barium bismuth tantalum oxide Ba₂BiTaO₆ (space group C2/m, no. 12) | GGA-PBE | lattice constant a 10.53 Å | lattice constant b 6.093 Å | lattice constant c 6.152 Å | density 7.835 g/cm³ | mean distance to the nearest neighbour 2.185 Å | β of the conventional cell 125.2 °
magnesium cadmium tungsten oxide MgCdW₂O₈ (space group P2, no. 3), +1.2% uniaxial strain along [001] | r²SCAN | lattice constant a 4.839 Å | lattice constant b 5.786 Å | lattice constant c 5.092 Å | density 7.367 g/cm³ | mean distance to the nearest neighbour 1.899 Å | shortest distance from Mg to its first shell of neighbours 2.108 Å
Ir-Tl-Pb compound Ir₂TlPb₂ (space group P-3m1, no. 164) | GGA-PBEsol | lattice constant a 4.701 Å | lattice constant c 5.585 Å | density 15.59 g/cm³ | mean distance to the nearest neighbour 2.803 Å | shortest distance from Pb to its first shell of neighbours 2.790 Å | longest distance from Pb to its first shell of neighbours 3.321 Å
Ag-Cu-Al compound AgCu₂Al (space group F-43m, no. 216), at 6 GPa | r²SCAN | lattice constant a 5.942 Å | density 8.293 g/cm³ | mean distance to the nearest neighbour 2.573 Å | mean distance from the Al site to its 8 nearest neighbours 2.573 Å
ZrTa₂Si₂Ge (space group Cmmm, no. 65), at 15 GPa | GGA-PBE | lattice constant a 3.600 Å | lattice constant b 4.574 Å | lattice constant c 11.34 Å | density 10.35 g/cm³ | mean distance to the nearest neighbour 2.581 Å | mean distance from the Ta site to its 12 nearest neighbours 2.819 Å
lithium silver oxide LiAgO₂ (space group C2/m, no. 12), at 10 GPa | GGA-PBEsol | lattice constant a 5.471 Å | lattice constant b 2.889 Å | lattice constant c 5.699 Å | density 6.320 g/cm³ | mean distance to the nearest neighbour 1.980 Å | mean distance from the Ag site to its 4 nearest neighbours 1.990 Å
Sr₃Co₂O₅F₂ (space group I4/mmm, no. 139) | PBE+U | lattice constant a 3.810 Å | lattice constant c 22.07 Å
platinum palladium nickel germanide Pt₂PdNiGe₄ (space group Pm, no. 6), at 1.5 GPa | GGA-PBE | lattice constant a 5.672 Å | lattice constant b 3.646 Å | lattice constant c 6.133 Å | density 11.07 g/cm³ | mean distance to the nearest neighbour 2.462 Å | shortest distance from Ge to its first shell of neighbours 2.432 Å
Al₄AsSb₃ (space group Cmmm, no. 65), at 4 GPa | r²SCAN | lattice constant a 6.831 Å | lattice constant b 13.68 Å | lattice constant c 3.385 Å | density 5.756 g/cm³ | mean distance to the nearest neighbour 2.837 Å | shortest distance from Al to its first shell of neighbours 2.710 Å
WMo5 (space group P2/m), -0.5% uniaxial strain along [100] | GGA-PBEsol | lattice constant a 2.703 Å | lattice constant b 4.445 Å | lattice constant c 7.687 Å | density 11.93 g/cm³ | mean distance to the nearest neighbour 2.703 Å | shortest distance from Mo to its first shell of neighbours 2.703 Å
LiAlSn2As4 (space group I-4), at 3 GPa | GGA-PBE | lattice constant a 5.808 Å | lattice constant c 11.80 Å | density 4.765 g/cm³ | mean distance to the nearest neighbour 2.475 Å
CoSb₃ skutterudite, +1% uniaxial strain along [111] | r²SCAN | lattice constant a 9.067 Å | density 7.560 g/cm³ | mean distance to the nearest neighbour 2.525 Å | shortest distance from Sb to its first shell of neighbours 2.524 Å | longest distance from Sb to its first shell of neighbours 2.537 Å | mean transverse strain -0.236 %; vs experiment: unstrained CoSb3 (skutterudite, Im-3): a = 9.034 Å (298 K), density 7.64 g/cm³ (298 K, X-ray density)
europium aluminum tantalum oxide Eu₂AlTaO₆ (space group Fm-3m, no. 225) | PBE+U | lattice constant a 7.860 Å
hafnium titanium germanide HfTiGe₂ (space group R-3m, no. 166) | GGA-PBE | lattice constant a 3.783 Å | lattice constant c 18.17 Å | density 8.220 g/cm³ | mean distance to the nearest neighbour 2.633 Å
BiInSb₂Te₆ (space group Cm, no. 8), +1% uniaxial strain along [010] | PBE+D3(BJ) | lattice constant a 20.03 Å | lattice constant b 4.353 Å | lattice constant c 7.361 Å | density 6.964 g/cm³ | mean distance to the nearest neighbour 3.007 Å | shortest distance from Sb to its first shell of neighbours 2.940 Å
titanium oxide TiO₂ (space group P3₁21, no. 152), +1% uniaxial strain along [11-20] | r²SCAN | lattice constant a 5.713 Å | lattice constant c 6.243 Å | density 2.241 g/cm³ | mean distance to the nearest neighbour 1.809 Å | shortest distance from Ti to its first shell of neighbours 1.808 Å | longest distance from Ti to its first shell of neighbours 1.811 Å; vs experiment: unstrained TiO2 (rutile, P42/mnm): density 4.23 g/cm³
Cs₂Cd₂Cl₃I₃ (space group P-4m2, no. 115) | GGA-PBE | lattice constant a 5.717 Å | lattice constant c 11.45 Å | density 4.339 g/cm³ | mean distance to the nearest neighbour 3.035 Å
Cs₃BrI₂ (space group I4/mmm, no. 139) | GGA-PBEsol | lattice constant a 5.319 Å | lattice constant c 22.46 Å | density 3.828 g/cm³ | mean distance to the nearest neighbour 3.694 Å | shortest distance from Br to its first shell of neighbours 3.624 Å | longest distance from Br to its first shell of neighbours 3.761 Å
HfTa2C3 (space group C2/m), +1.5% uniaxial strain along [010] | GGA-PBE | lattice constant a 5.524 Å | lattice constant b 9.743 Å | lattice constant c 5.536 Å | density 13.64 g/cm³ | mean distance to the nearest neighbour 2.251 Å | shortest distance from Hf to its first shell of neighbours 2.281 Å
rock-salt GaN (space group Fm-3m), +1.6% uniaxial strain along [111] | GGA-PBE | lattice constant a 4.286 Å | density 7.067 g/cm³ | mean distance to the nearest neighbour 2.143 Å | shortest distance from N to its first shell of neighbours 2.143 Å | longest distance from N to its first shell of neighbours 2.143 Å | mean transverse strain -0.191 %; vs experiment: unstrained GaN (zincblende, wurtzite): density 6.1 g/cm³ (300 K)
neodymium aluminum silicide NdAlSi (space group I4₁md, no. 109), +1.5% biaxial strain in the (001) plane | GGA-PBE | lattice constant a 4.319 Å | lattice constant c 14.47 Å | density 4.904 g/cm³ | mean distance to the nearest neighbour 2.688 Å | shortest distance from Al to its first shell of neighbours 2.422 Å | longest distance from Al to its first shell of neighbours 2.469 Å; vs experiment: unstrained NdAlSi (I41md): a = 4.197, c = 14.492 Å (single crystal, 100 K, single-crystal neutron diffraction)
cobalt nickel silicide CoNi₄Si₁₀ (space group I4/m, no. 87), +2% biaxial strain in the (001) plane | r²SCAN | lattice constant a 8.622 Å | lattice constant c 5.237 Å | density 4.901 g/cm³ | mean distance to the nearest neighbour 2.319 Å | shortest distance from Co to its first shell of neighbours 2.316 Å | longest distance from Co to its first shell of neighbours 2.316 Å
InAl₄P₃As₂ (space group R3m, no. 160), +1.6% biaxial strain in the (0001) plane | GGA-PBE | lattice constant a 4.084 Å | lattice constant c 48.85 Å | density 3.287 g/cm³ | mean distance to the nearest neighbour 2.427 Å | shortest distance from As to its first shell of neighbours 2.480 Å | longest distance from As to its first shell of neighbours 2.665 Å
GeSi₃O₈ (space group Cmmm, no. 65), -1.5% biaxial strain in the (001) plane | GGA-PBEsol | lattice constant a 5.894 Å | lattice constant b 5.943 Å | lattice constant c 5.522 Å | density 4.891 g/cm³ | mean distance to the nearest neighbour 1.782 Å | shortest distance from Si to its first shell of neighbours 1.766 Å
W₄S₇Se (space group P3m1, no. 156) | PBE+D3(BJ) | lattice constant a 3.169 Å | lattice constant c 24.43 Å | density 8.121 g/cm³ | mean distance to the nearest neighbour 2.419 Å | shortest distance from W to its first shell of neighbours 2.403 Å | longest distance from W to its first shell of neighbours 2.524 Å
Si₂GeN₄ (space group P2₁/m, no. 11), +1.2% biaxial strain in the (100) plane | GGA-PBEsol | lattice constant a 7.709 Å | lattice constant b 3.000 Å | lattice constant c 7.866 Å | density 3.902 g/cm³ | mean distance to the nearest neighbour 1.756 Å | shortest distance from Si to its first shell of neighbours 1.733 Å
titanium bismuth iron oxide TiBiFe₂O₆ (space group R3, no. 146) | GGA-PBEsol | lattice constant a 5.270 Å | lattice constant c 14.06 Å | density 6.846 g/cm³ | mean distance to the nearest neighbour 1.984 Å
TiSn₂SSe₅ (space group P3m1, no. 156), +3% uniaxial strain along [11-20] | r2SCAN+D3(BJ) | lattice constant a 3.725 Å | lattice constant c 18.16 Å | density 5.325 g/cm³ | longest distance from Se to its first shell of neighbours 2.707 Å | mean transverse strain -0.783 %
manganese cobalt oxide MnCo₃O₆ (space group Cmmm, no. 65) | PBE+U | lattice constant a 6.885 Å | lattice constant b 9.477 Å | lattice constant c 2.937 Å
TlGaSeTe (space group Fmmm, no. 69), +2% uniaxial strain along [100] | GGA-PBE | lattice constant a 6.875 Å | lattice constant b 11.79 Å | lattice constant c 12.02 Å | density 6.556 g/cm³ | mean distance to the nearest neighbour 2.774 Å | shortest distance from Tl to its first shell of neighbours 3.438 Å
ZrPtSi2 (space group Pmn21), -1.2% biaxial strain in the (010) plane | GGA-PBE | lattice constant a 4.042 Å | lattice constant b 5.899 Å | lattice constant c 5.285 Å | density 9.024 g/cm³ | mean distance to the nearest neighbour 2.585 Å | shortest distance from Zr to its first shell of neighbours 2.761 Å
TiPt₃SSe₇ (space group Pm, no. 6), +1.6% uniaxial strain along [010] | r2SCAN+D3(BJ) | lattice constant a 6.221 Å | lattice constant b 3.711 Å | lattice constant c 11.15 Å | density 7.862 g/cm³ | mean distance to the nearest neighbour 2.469 Å | shortest distance from Ti to its first shell of neighbours 2.321 Å